moganite (SiO2) (C2/c) / DFT-HSE06 / computed electronic band gap 7.79 eV; vs lab value: SiO2 (amorphous): band gap = 8.9 eV (approximate)
tetragonal HfBaN2 (P4/nmm) / DFT-HSE06 (remark: doubtful: two programs disagree under PBEsol) / computed electronic band gap 2.30 eV; vs lab value: band gap = 2.17 eV (polycrystal, optical absorption edge)
tetragonal ordered Ta0.8Nb0.2W (P4/mmm) / DFT-HSE06 / N(E) within ~0.2 eV of E_F 0.619 states/eV per atom
orthorhombic C6H9FO4 (P2_12_12_1), at 4 GPa / PET-MAD-S 1.6+D3(BJ) (machine-learned potential) / volume per atom 7.3 A^3/atom; vs lab value: C6H9FO4 (P212121) at ambient pressure: volume = 8.98 Å³/atom (150 K, diffraction)